Within PBE, LiMg14FeO16 (P4/mmm) is found to have a highest spin magnetic moment among all atomic sites of 4.159 μB.
MnP-type nickel monosilicide (under biaxial strain of +0.5% in the (001) plane) was studied in MACE-MPA-0 (machine-learned potential), where its average volume per atom equals 12.1 Å³/atom. When unstrained NiSi (Pnma) is measured, the volume is 12.09 Å³/atom (diffraction).
Within r²SCAN, Sb4CoNi3O12 (P-1) is found to have a highest spin magnetic moment among all atomic sites of 2.620 μB.
MnFe3 (Pm-3m) (+1.5% biaxial strain in the (001) plane, other dimensions held) was studied in PBEsol (remark: doubtful; without LO-TO splitting), where its highest phonon wavenumber at q = 0 (without LO–TO splitting) equals 190 cm⁻¹.
cristobalite-type boron arsenate (+1% axial strain in the [110] direction) was studied in PBE0@PBE, where its calculated minimum direct band gap equals 7.487 eV.
cubic perovskite lead zirconate was studied in HSE06@PBE, where its calculated bandgap equals 3.50 eV.
Within WC, GaAl2 (Cmcm) is found to have a calculated bandgap of 0.00 eV.
Within GFN1-xTB (tight binding), In4PN3 (P-43m) (remark: without LO-TO splitting) is found to have a highest phonon wavenumber at q = 0 (without LO–TO splitting) of 405 cm⁻¹.
La4N3F3 (P2/m) (under biaxial strain of -1.5% in the (001) plane) was studied in HSEsol, where its calculated bandgap equals 1.83 eV.
Within PBEsol, HgCdSeTe (P3m1) (remark: without LO-TO splitting) is found to have a highest phonon wavenumber at q = 0 (without LO–TO splitting) of 162 cm⁻¹.
LiAgAuSn (F-43m) was studied in r²SCAN, where its theoretical density equals 9.931 g/cm3, its average nearest-neighbour interatomic distance equals 2.859 Å, its a-axis lattice constant equals 6.603 Å and its average distance from the Ag site to its 8 nearest neighbors equals 2.859 Å.
Within revTPSS, PbSrTi2O6 (P4/mmm) is found to have an average volume per atom of 12.2 Å³/atom.
Ba2CaMn3O9 (Cmm2) was studied in PBE+U, where its formation energy equals -2.40 eV per atom.
Pb2HfZrO6 (P4/mmm) was studied in PBEsol, where its theoretical density equals 9.202 g/cm3, its average nearest-neighbour interatomic distance equals 2.232 Å, its a-axis lattice constant equals 4.129 Å, its unit-cell edge length c equals 8.259 Å and its average distance from the Pb site to its 12 nearest neighbors equals 2.920 Å.
Within optB88-vdW, chalcopyrite silver indium sulfide (remark: doubtful: the gap is so narrow that the bands may be inverted) is found to have an electron effective mass of 0.07 mₑ.
ordered GaP0.75As0.25 (Amm2) (pressure: 1.5 GPa) was studied in r²SCAN, where its ε(0) equals 11.6.
W3MoS2Te6 (Pm) (-1.2% axial strain in the [100] direction) was studied in r2SCAN+D3(BJ), where its avg. transverse strain ε_T equals 0.404 %.
KBiHf2O6 (Pmm2) (+1.5% uniaxial strain along [100]) was studied in PET-OMat-S (machine-learned potential), where its strain-induced change in total energy equals 2.079 meV/atom and its σ_uniaxial (tensile > 0) equals 3.037 GPa.
Within PET-MAD-S 1.6 (machine-learned potential), CsCl-type MgPd (Pm-3m) is found to have a formation energy of -0.74 eV per atom.
Within PBE, ZrNbMn (Imma) (-0.8% axial strain in the [001] direction) is found to have an average volume per atom of 17.3 Å³/atom.
PTaO4 (Cmmm) (+1% uniaxial strain along [010]) was studied in PBEsol, where its softest optical mode frequency at q = 0 (negative if unstable) equals 141.4 cm⁻¹.
Within r²SCAN, 2H delafossite silver aluminate (+1.5% biaxial strain in (0001), no Poisson relaxation) (remark: doubtful) is found to have a hole eff. mass (directional harmonic avg.) of 2.224 mₑ.
Within rSCAN, ordered InP0.5As0.5 (Cm) is found to have a formation energy of -0.37 eV per atom.
Within PBE+U, TlFeTiO4 (Pnma) is found to have a total magnetic moment per atom of 0.00 μ_B/atom.